DFT results

With Stillinger-Weber (force field), we obtain for ordered Cd0.5Hg0.5Te [P-4m2] (at 3 gigapascals) (remark: without LO-TO splitting) a highest optical phonon frequency at Γ of 205 cm^-1.
Calculations on FeRuNi2 [Fm-3m] with MACE-MPA-0 (machine-learned potential) (remark: not the ground state; without LO-TO splitting) yield a highest optical phonon frequency at Γ of 192 cm^-1.
Calculations on Ga3AsP2O12 [C2] ((100) in-plane biaxial strain of +1.6%, no out-of-plane cell relaxation) with DFT-r2SCAN (remark: without LO-TO splitting) yield a highest optical phonon frequency at Γ of 1184 cm^-1.
Calculations on Au3Cu [Pm-3m] (+1% biaxial strain in the (001) plane) with PET-OMat-S (machine-learned potential) (remark: without LO-TO splitting) yield a highest optical phonon frequency at Γ of 153 cm^-1.
Calculations on ordered Hg0.5Zn0.5S0.5Se0.5 [P3m1] ((0001) in-plane biaxial strain of +1.6%, no out-of-plane cell relaxation) with Stillinger-Weber (force field) (remark: without LO-TO splitting) yield a highest optical phonon frequency at Γ of 408 cm^-1.
Calculations on NaLaHf2O6 [P4/mmm] with SevenNet-l3i5 (machine-learned potential) (remark: without LO-TO splitting) yield a highest optical phonon frequency at Γ of 759 cm^-1.
With DFT (LDA), we obtain for ordered Mg0.5Zn0.5O [P3m1] (remark: doubtful; without LO-TO splitting) a highest optical phonon frequency at Γ of 555 cm^-1.
Calculations on CoCu3 [Pm-3m] with DFT-PBEsol (remark: without LO-TO splitting) yield a highest optical phonon frequency at Γ of 269 cm^-1.
Calculations on high-pressure hexagonal Li2CO3 with AM05 (remark: without LO-TO splitting) yield a highest optical phonon frequency at Γ of 1426 cm^-1. As measured, Li2CO3 (C2/c) has a highest zone-centre phonon of 1468 cm⁻¹ (powder, ATR infrared spectroscopy).
Calculations on KNbO3 [Amm2] ([100], [010] shear strain component = +1.5%) with DFT-PBEsol (remark: without LO-TO splitting) yield a highest optical phonon frequency at Γ of 575 cm^-1. When unstrained KNbO3 (orthorhombic perovskite, Amm2) is measured, the highest zone-centre phonon is 600 cm⁻¹ (ceramic, 300 K, Raman).
Calculations on ordered Hg0.5Zn0.5Te [P-4m2] (under biaxial strain of -1.5% in the (110) plane) with Stillinger-Weber (force field) (remark: without LO-TO splitting) yield a highest optical phonon frequency at Γ of 263 cm^-1.
With MACE-MPA-0+D3(BJ) (machine-learned potential), we obtain for LiAgCl2 [P4/mmm] (remark: without LO-TO splitting) a highest optical phonon frequency at Γ of 213 cm^-1.